trigonal BaSr2Sb2 [P-3m1, #164] by PET-OMAD-S (machine-learned potential) => V/N 39.1 Å³ per atom
Nb3Zn [Pm-3m] by GGA-PBEsol => V/N 16.6 Å³ per atom
cuprite (Cu2O), [111] axis strained uniaxially by +1.5% by LDA+U => V/N 11.9 Å³ per atom; vs lab value: unstrained Cu2O (Pn-3m): volume = 12.97 Å³/atom (diffraction)
rhombohedral PdSnS2 [R-3m, #166] by GGA-PBEsol => V/N 18.2 Å³ per atom
trigonal Ba2BO3Cl [P-3m1, #164] by GGA-PBEsol => V/N 19.4 Å³ per atom
CdSiBi2 [I-42d] by GGA-PBEsol => V/N 33.0 Å³ per atom
monoclinic Zn3CdSSeTe2 [Cm, #8] by HSE => V/N 26.5 Å³ per atom
rhombohedral BaCN2 [R-3m, #166] by r²SCAN => V/N 20.4 Å³ per atom